r2SCAN gives rhombohedral ZnBeS2 (R3m) a calculated density of 3.39 g/cm^3, an energy above the lowest-energy combination of other phases of 51 meV atom⁻¹ and a cohesive energy (E_coh) of 3.85 eV/atom. r2SCAN predicts that cubic Cr3Co2SiC (Fd-3m) has a V/N of 10.4 A^3/atom. r2SCAN+U predicts that monoclinic Fe3MoO6 (Cm) has a formation energy per atom of -1.72 eV/atom. r2SCAN gives monoclinic Lu3O4 (C2/c) a V/N of 14.6 A^3/atom. r2SCAN predicts that hexagonal CaS (P63/mmc) has a calculated Eg of 2.31 eV. When CaS (phase not stated) is measured, the band gap is 4.43 eV (2 K, indirect, X-Γ). r2SCAN+rVV10 predicts that rhombohedral LiHgTe2 (R-3m) has a formation energy per atom of -0.33 eV/atom. r2SCAN+rVV10 predicts that rhombohedral ordered AlGeTe0.5Se0.5 (R3m) has a G of 22 GPa and a tensile modulus of 54 GPa. r2SCAN+rVV10 gives monoclinic LaGeP2 (P21) a calculated density of 5.08 g/cm^3, an energy above the lowest-energy combination of other phases of 58 meV atom⁻¹ and a cohesive energy (E_coh) of 4.75 eV/atom. HSE06 predicts that rhombohedral CuZr2N3 (R-3m) has a calculated Eg of 2.36 eV. r2SCAN predicts that MnPdGe2 (P31m) has a V/N of 17.2 A^3/atom. r2SCAN+U gives monoclinic FeGaO3 (C2/m) a magnetic moment per atom of 0.00 μ_B/atom. As measured, FeGaO3 (orthorhombic Pc2_1n, Pna21) has a saturation moment per atom of 0.09 μB (ceramic, 5 K, vibrating sample magnetometry). r2SCAN+rVV10 gives orthorhombic SiSe4 (Iba2) a magnetic moment per atom of 0.00 μ_B/atom. r2SCAN predicts that monoclinic Cu2AuO3 (C2) has a maximum atomic magnetic moment μ_max of 0.67 Bohr magnetons, a μ0M of 0.00 T, a magnitude of the spin polarisation P at the Fermi energy of 0.00 % and a ferromagnetic stabilization energy relative to the lowest competing magnetic order of -23 meV per magnetic atom. r2SCAN predicts that orthorhombic CaRuSiSe5 (Pca21) has a magnetic moment per atom of 0.00 μ_B/atom. r2SCAN gives orthorhombic Ca2La2O5 (Cmcm) a V/N of 15.7 A^3/atom. r2SCAN+U gives MgMnO2 (I-42d) a formation energy per atom of -2.44 eV/atom.